Calculated properties

At the GGA-PBEsol level, BNi (Cmcm, no. 63) shows a volume per atom of 7.8 Å3/atom. Experimentally, it has a volume of 8.02 Å³/atom (diffraction).
According to HSE, O4PtSn (Cmmm, no. 65) has a volume per atom of 11.4 Å3/atom.
At the GGA-PBEsol level, AgCo2Nb4 (Cmmm, no. 65) shows a volume per atom of 15.1 Å3/atom.
At the rVV10 level, CoPdSb4 (P21/c, no. 14) shows a volume per atom of 22.8 Å3/atom.
At the GGA-PBEsol level, Bi3Cu4In4Sb (P-43m, no. 215) shows a volume per atom of 22.8 Å3/atom.
According to PET-OMAD-S (machine-learned potential), Ba3Sr (P-6m2, no. 187) has a volume per atom of 56.7 Å3/atom.
According to GGA-PBEsol, AlGaMgO4 (Cm, no. 8) has a volume per atom of 9.9 Å3/atom.
At the HSE level, Mg6S5Se (C222) shows a volume per atom of 23.3 Å3/atom.
At the r²SCAN level, Cl4Th (I41/a, no. 88) shows a volume per atom of 27.3 Å3/atom. Experimentally, Cl4Th (I41/amd) has a volume of 26.98 Å³/atom (diffraction).
At the r2SCAN+SOC level, Sc4Y (I4/mmm, no. 139) shows a volume per atom of 26.6 Å3/atom.
According to GGA-PBEsol, GaNaTe2 (C2/m, no. 12) has a volume per atom of 26.9 Å3/atom.
At the r2SCAN+SOC level, Ca3Pt2In3 (P-62m) shows a volume per atom of 24.5 Å3/atom.
At the rev-vdW-DF2 level, S3SeW2 (Cm, no. 8) shows a volume per atom of 18.7 Å3/atom.
At the LAK level, O6Sr2TiZr (Fm-3m, no. 225) shows a volume per atom of 13.3 Å3/atom.
According to GGA-PBEsol, AlMg2NaSe4 (I-42m, no. 121) has a volume per atom of 26.1 Å3/atom.
At the SevenNet-l3i5 (machine-learned potential) level, In2Te3 (R-3c, no. 167) shows a volume per atom of 33.7 Å3/atom. Experiment gives In2Te3 (F-43m) a volume of 35.18 Å³/atom (diffraction).